First-principles data

VTa2N3 (P-6m2) by SevenNet-0 (machine-learned potential) => lowest optical phonon at the zone centre (negative if imaginary) 86.30 cm⁻¹
ordered Hf0.5Ti0.5Se2 (P2_1/m), P21/m ordering, 25% unlike pairs by HSE06 => computed band gap 1.2 eV
La2O6PbSn (R-3) by GGA-PBEsol => lowest optical phonon at the zone centre (negative if imaginary) 78.42 cm⁻¹, mean electronic relative permittivity 5.199, long-wavelength refractive index (mean over directions) 2.280, birefringence (extraordinary less ordinary index) -0.198
ordered Ge1.5Si1.5N4 (Pm), -2% biaxial strain parallel to (001) by GGA-PBEsol => volume 11 Å³ per atom
Ge2Si5C5 (Cm) by LDA (remark: doubtful: it includes the strain energy of another functional's geometry) => formation energy 0.6 eV per atom
BaGeK2O4 (I-4), at 6 GPa by PET-OMat-S (machine-learned potential) => volume 18 Å³ per atom
manganese gallate (Fd-3m) by MACE-MPA-0+D3(BJ) (machine-learned potential) => bulk modulus 169 GPa
HfNb2Si4W (Pm) by GGA-PBE => density 8.755 g/cm³, mean distance to the nearest neighbour 2.548 Å, lattice constant a 4.983 Å, lattice constant b 3.969 Å, lattice constant c 6.334 Å, β of the conventional cell 90.22 °
B2 RuAl (Pm-3m), at 12 GPa by r²SCAN => density of states within about 0.2 eV of the Fermi level 0.706 states/eV per atom, mean Fermi velocity 6.149 10⁵ m/s, melting point 3192 K; vs measured: RuAl (Pm-3m) at ambient pressure: melting point 2000 °C (congruent, approximate)
ordered AlP0.5As0.5 (R3m), +0.75% biaxial strain parallel to (11-20) by GFN1-xTB (tight binding) => energy relative to the unstrained cell 0.997 meV/atom, mean in-plane stress, positive in tension 0.979 GPa
ordered Al0.5Ga0.5P (P3m1) by r2SCAN+rVV10 => volume 20 Å³ per atom
As2GeS2Te2 (R-3m) by vdW-DF2 => volume 27 Å³ per atom
AlCu (P4/mmm), under uniaxial strain of -2.25% in the [110] direction, other dimensions fixed by EAM (force field) (remark: doubtful: it relaxed to a cell whose proportions differ from the given one's by over 8%; without LO-TO splitting) => highest zone-center phonon 321 cm⁻¹
Fe2MnNi3 (P4/mmm), -0.8% biaxial strain parallel to (001) by MEAM (force field) => volume 11 Å³ per atom
Co7Fe (Cmm2), uniaxial [010] strain of +2% by MACE-MPA-0 (machine-learned potential) => energy relative to the unstrained cell 4.059 meV/atom, uniaxial stress, positive in tension 5.803 GPa
Fe2NiPt (Pmmm), uniaxial [010] strain of +2.4% by SevenNet-0 (machine-learned potential) => volume 12 Å³ per atom
As2In3P (Pmm2) by MACE-MPA-0 (machine-learned potential) => bulk modulus 58 GPa
AlN3ScY (I4mm), at 9 GPa by GGA-PBE => change in volume -4.739 %
ordered PbZrSe1.5Te1.5 (Amm2) by GGA-PBE => formation energy -0.8 eV per atom
ReTe4W (P-6m2), using the TiReTe4 cell parameters by vdW-DF-cx => density of states within about 0.2 eV of the Fermi level 0.460 states/eV per atom
AgInO6Si2 (I-42m) by GGA-PBE => lattice constant a 5.104 Å, lattice constant c 7.318 Å, density 6.530 g/cm³, mean distance to the nearest neighbour 1.934 Å, shortest distance from Si to its first shell of neighbours 1.830 Å, longest distance from Si to its first shell of neighbours 1.854 Å
Br6CaCs2Sn (P4/mmm), at 2 GPa by rev-vdW-DF2 => volume 36 Å³ per atom
BrMoTe (F-43m) by SevenNet-l3i5 (machine-learned potential) => longitudinal speed of sound in a polycrystal 3.183 km/s, transverse speed of sound in a polycrystal 1.558 km/s, elastic Debye temperature 175.7 K
ordered HgSe0.25Te0.75 (R3m), -4.5% (0001) biaxial strain, out-of-plane dimension fixed by MACE-MPA-0 (machine-learned potential) => energy relative to the unstrained cell 42.89 meV/atom, mean in-plane stress, positive in tension -4.686 GPa
Ge3Sb2S3Te3 (Cm), +1.5% biaxial strain in the (100) plane, other dimensions held by r²SCAN => energy relative to the unstrained cell 2.427 meV/atom, mean in-plane stress, positive in tension 0.971 GPa
Al3O6Sc (Cm), +1.2% biaxial strain parallel to (100) by r²SCAN => longest distance from Al to its first shell of neighbours 2.071 Å, strain normal to the (100) plane -1.234 %
H3Mg3N (Pm-3m) by GGA-PBEsol => bulk modulus 86 GPa
Ga3AlAs4 (P3m1) by HSEsol => computed smallest direct gap 1.372 eV; vs measured: Ga0.75Al0.25As (alloy, F-43m): band gap 1.81 eV (film, 300 K, direct, reflectivity)
ordered Sc0.4Ga0.2Al0.4N (R-3m) by GGA-PBEsol => static dielectric constant 39
ZrCo3B2 (P6/mmm), +2% uniaxial strain along [11-20], other dimensions held by PET-OMAD-S (machine-learned potential) (remark: without LO-TO splitting) => highest zone-center phonon 639 cm⁻¹
BaZr2O5 (C2/m) by GGA-PBEsol => hole mass (harmonic mean over directions) 3.443 m_e
Ruddlesden-Popper Sr2TiO4 (I4/mmm) by GW (G0W0 from PBEsol) => computed band gap 4.0 eV; vs measured: band gap 3.52 eV (powder, 295 K, diffuse reflectance)